Computed values

r2SCAN run on Pd3Ti [#139], Cu_Pd defect (site 2 of 2), 1 in 24 finished: density of states within about 0.4 eV of the Fermi level = 0.522 states/eV per atom
optB88-vdW run on ordered Ta0.4Nb0.6Ru [#10], Pb_Ta defect, 1 in 6 finished: density of states within about 0.4 eV of the Fermi level = 0.627 states/eV per atom
PBEsol run on In3Pt2La3 [#189], Ca_La defect, 1 in 9 finished: density of states within about 0.4 eV of the Fermi level = 0.638 states/eV per atom
r2SCAN run on UCoGa5 [P4/mmm] finished: density of states within about 0.4 eV of the Fermi level = 0.751 states/eV per atom
OFR2 run on Ir4CaSi2 [#136], neutral Ir_Ca defect, 28-atom cell finished: density of states within about 0.4 eV of the Fermi level = 0.709 states/eV per atom
r2SCAN+SOC run on D88 Zr5Si3, Ca_Zr defect (8-fold site), 10% Ca finished: density of states within about 0.4 eV of the Fermi level = 0.533 states/eV per atom
WC run on AlCuAg2Sc4 [#166], neutral V_Sc defect (8-fold site), 32-atom cell finished: density of states within about 0.4 eV of the Fermi level = 0.898 states/eV per atom
LDA run on ReWSe2S2, 2D form finished: density of states within about 0.4 eV of the Fermi level = 0.421 states/eV per atom
PBEsol run on Co5Nb [#216], neutral V_Co defect (16-fold site), 24-atom cell finished: density of states within about 0.4 eV of the Fermi level = 1.395 states/eV per atom, spin polarisation near the Fermi level = -54.91 %, net spin moment of the cell = 19.3 μB, largest spin moment on one atom = 1.565 μB
PBEsol run on VLiRb2Br6 [#164] finished: density of states within about 0.4 eV of the Fermi level = 0.394 states/eV per atom, spin polarisation near the Fermi level = 100 %, largest spin moment on one atom = 1.865 μB
r2SCAN run on CuCo7Nb3Ti [#8] finished: density of states within about 0.4 eV of the Fermi level = 1.284 states/eV per atom
HSE06 run on ZnCu2GeSTe3 [#8] finished: density of states within about 0.4 eV of the Fermi level = 0.014 states/eV per atom
PBEsol run on CuAuSrSi2 [#119] finished: density of states within about 0.4 eV of the Fermi level = 0.318 states/eV per atom
HSE06 run on Al8Cu2Ni2WRu3 [#69] finished: density of states within about 0.4 eV of the Fermi level = 0.349 states/eV per atom
r2SCAN+rVV10 run on Ti2CaO4 [#63], P_Ti defect, 8.33% P finished: density of states within about 0.4 eV of the Fermi level = 0.428 states/eV per atom
TASK run on tantalum(III) nitride [#189], Cr_Ta defect (6-fold site), 5.56% Cr (remark: doubtful: the cells may differ in a second way, such as a distortion that only some of them made, so their differences needn't come from the stated change) finished: density of states within about 0.4 eV of the Fermi level = 0.142 states/eV per atom, spin polarisation near the Fermi level = 39.84 %, net spin moment of the cell = 2.439 μB, largest spin moment on one atom = 3.055 μB
PBEsol run on Sr3CaRu2O9 [P21/c] (remark: not the ground state; doubtful: the moment doesn't fit the electron count, so bands are partly filled on this k-mesh) finished: density of states within about 0.4 eV of the Fermi level = 0.416 states/eV per atom, spin polarisation near the Fermi level = 38.69 %, largest spin moment on one atom = 1.383 μB [lab value: ordered moment = 1.77 μB (for Ru, 1.5 K, neutron powder diffraction)]
HSE06 run on PtRuO4 [#109] finished: density of states within about 0.4 eV of the Fermi level = 0.187 states/eV per atom
PBEsol run on MAX-phase GaTi2C, Pt_Ti defect, 1 in 16 finished: density of states within about 0.4 eV of the Fermi level = 0.451 states/eV per atom
r2SCAN+D3(BJ) run on Ru2B3 [#194], Nb_Ru defect, 1 in 16 finished: density of states within about 0.4 eV of the Fermi level = 0.217 states/eV per atom
LDA run on L12 Rh3Ti, Lu_Ti defect, 25% Lu finished: density of states within about 0.4 eV of the Fermi level = 0.964 states/eV per atom
BEEF-vdW run on Ga4Zn3PtSr2 [#21], Au_Zn defect (5-fold site), 1 in 9 finished: density of states within about 0.4 eV of the Fermi level = 0.434 states/eV per atom
MS1 run on La5Ir2 [C2/c] finished: density of states within about 0.4 eV of the Fermi level = 1.035 states/eV per atom
rMS-RPBEl run on CoRhW2 [#139], Ag_Rh defect, 1 in 8 finished: density of states within about 0.4 eV of the Fermi level = 0.589 states/eV per atom